Calculated properties

formula; symmetry; case; functional; remark; result; experiment
ordered TaAs₀.₅P₀.₅; Pmm2; (4,4) superlattice; PBEsol; -; E_form -0.79 eV per atom; -
Ag₂ScAlO₄; P2/c; (2,2) superlattice; HSE06; -; V/N 12.4 A^3/atom; -
HfTiRhAu3; P4mm; 2 + 2 superlattice; r²SCAN; -; computed electronic band gap 0.00 eV; -
Ba₂ZnHgO₄; P2₁/m; (2,2) superlattice; RS-DDH; -; median optical excitation energy 10.02 eV; -
UCo₂Pt₂Sn; Imm2; (1,1) superlattice; PET-OMat-S (machine-learned potential); -; highest zone-center phonon frequency of the computed cell 275.6 cm^-1; -
CsAuSeS; P2/m; (4,4) superlattice; HSE06; -; computed electronic band gap 1.92 eV; -
TaZn₂Tl; P4/mmm; -; SevenNet-l3i5 (machine-learned potential); -; "elastic stiffness coefficient c44 41.04 GPa; highest zone-center phonon frequency of the computed cell 192.1 cm^-1; Poisson's ratio (Voigt–Reuss–Hill average) 0.430; longitudinal sound speed in the polycrystalline material 3.051 km/s; aggregate shear-wave velocity VS 1.069 km/s; θD from the mean sound velocity 139.2 K"; -
3R-NbS₂; R3m; -; BEEF-vdW; -; V/N 21.0 A^3/atom; -
TaCoCu₂; Pmmn; -; v2-sregTM; -; N(E) within ~0.4 eV of EF 0.509 states/eV per atom; -
MnCr; P4/nmm; (2,2) superlattice; BEEF-vdW; -; N(E) within ~0.4 eV of EF 1.411 states/eV per atom; -
MnRhCoAl; F-43m; -; SevenNet-l3i5 (machine-learned potential); -; incompressibility 169 GPa; -
MoMnFeGa; F4̄3m; -; r²SCAN; -; "reflectance (589 nm) 65.58 %; 589 nm refractive index 5.987; extinction coefficient at 589 nm 4.557; 193 nm refractive index 1.287; extinction coefficient at 193 nm 1.964"; -
Hf₂RuRh; P4/mmm; (3,3) superlattice; r²SCAN; -; V/N 16.9 A^3/atom; -
Sr₂SiGeO₆; Pmma; (2,2) superlattice; BEEF-vdW; -; E_form -2.48 eV per atom; -
ordered ZnS₀.₅Se₀.₅; I4̄2d; -; PBEsol; -; E_form -0.74 eV per atom; -
V₅Pt; Cmmm; -; r2SCAN+SOC; doubtful: it includes the strain energy of another functional's geometry; E_form -0.33 eV per atom; -
Ru2Co2Cu2AlGa; P4mm; 1 + 1 superlattice; LDA; -; "N(E) within ~0.4 eV of EF 1.138 states/eV per atom; spin polarisation of the electronic states near the Fermi level -30.95 %; maximum local spin moment 1.041 μB"; -
Pt₂B; P4/mmm; -; PBEsol; -; incompressibility 281 GPa; -
Zr₃CuAuIn; P4/mmm; (1,1) superlattice; BEEF-vdW; -; N(E) within ~0.4 eV of EF 0.969 states/eV per atom; -
Gd₂SbO₂; I4/mmm; -; HSE06; -; V/N 20.3 A^3/atom; -
BaSrGaNbO6; R-3m; 2 + 2 superlattice; SevenNet-0 (machine-learned potential); -; incompressibility 148 GPa; -
Mg2GeSiN4; I-4; -; revTPSS; -; effective mass of electrons 0.66 m_e; -
Ca₂Sn₂AsP; P4mm; -; PET-OMAD-S (machine-learned potential); -; "elastic stiffness coefficient c44 9.38 GPa; Poisson's ratio (Voigt–Reuss–Hill average) 0.311; longitudinal sound speed in the polycrystalline material 3.992 km/s; aggregate shear-wave velocity VS 2.092 km/s; θD from the mean sound velocity 236.2 K"; -
Nb₂Se₃; P2₁/m; -; HSE06; -; V/N 20.1 A^3/atom; volume 20.02 Å³/atom (diffraction)